{"compound": "stannite Cu2HgGeS4", "system": "(110) biaxial strain, ε = -2%", "method": "HISS", "calculated smallest direct gap [eV]": 1.615, "measured": "unstrained Cu2HgGeS4 (high-temperature orthorhombic, Pmn21): band gap = 1.6 eV"}
{"compound": "Y2S3", "space_group": "Fddd", "system": "-1% biaxial strain in the (001) plane", "method": "r2SCAN-L", "calculated band gap [eV]": 2.0, "measured": "unstrained Y2S3 (monoclinic, P21/m): band gap = 2.58 eV"}
{"compound": "triclinic C9H5N", "space_group": "P-1", "system": "P = 2 GPa", "method": "GW (G0W0@r2SCAN)", "calculated smallest direct gap [eV]": 4.965}
{"compound": "tetragonal NbMoCr2N2", "space_group": "P4mm", "system": "(001) biaxial strain, ε = -0.5%", "method": "SevenNet-l3i5 (machine-learned potential)", "energy relative to the unstrained cell [meV/atom]": 0.692, "mean in-plane stress, positive in tension [GPa]": -1.999}
{"compound": "trigonal HfSnS2Te2", "space_group": "P-3m1", "system": "(0001) plane strained biaxially by +2%, remaining dimensions unchanged", "method": "HSE06+D3(BJ)", "density of states within about 0.2 eV of the Fermi level [states/eV per atom]": 0.122}
{"compound": "Eu2Ni3", "space_group": "P-3m1", "method": "GGA-PBEsol", "volume [Å³/atom]": 22}
{"compound": "tetragonal Co2B", "space_group": "I4/mcm", "system": "(001) biaxial strain, ε = -1.2%", "method": "GGA-PBEsol", "lattice constant a [Å]": 4.843, "lattice constant c [Å]": 4.232, "density [g/cm³]": 8.612, "mean distance to the nearest neighbour [Å]": 2.090, "shortest distance from B to its first shell of neighbours [Å]": 2.090, "longest distance from B to its first shell of neighbours [Å]": 2.116, "measured": "unstrained Co2B (I4/mcm): density = 8100 kg/m³; unstrained Co2B (tetragonal CuAl2-type, I4/mcm): a = 5.02, c = 4.22 Å"}
{"compound": "monoclinic Ag8In2Sb", "space_group": "C2/m", "method": "r²SCAN", "density of states within about 0.4 eV of the Fermi level [states/eV per atom]": 0.274}
{"compound": "TiPo", "space_group": "P63/mmc", "method": "rev-vdW-DF2", "volume [Å³/atom]": 24, "measured": "volume = 22.66 Å³/atom (diffraction)"}
{"compound": "tetragonal TaIrNi2", "space_group": "P4/mmm", "method": "HSE", "calculated band gap [eV]": 0.0}
{"compound": "cubic Yb3InC", "space_group": "Pm-3m", "system": "-0.5% strain applied along the [111] axis", "method": "GGA-PBEsol", "density of states within about 0.2 eV of the Fermi level [states/eV per atom]": 1.503, "energy relative to the unstrained cell [meV/atom]": 0.120, "uniaxial stress, positive in tension [GPa]": -0.281}
{"compound": "trigonal MnCu4In3", "space_group": "P3m1", "system": "at the lattice parameters of AgCu4In3", "method": "PBEsol+DMFT", "largest lasting moment of a d shell in the paramagnet [μB]": 3.808, "largest instantaneous moment of a d shell [μB]": 3.896}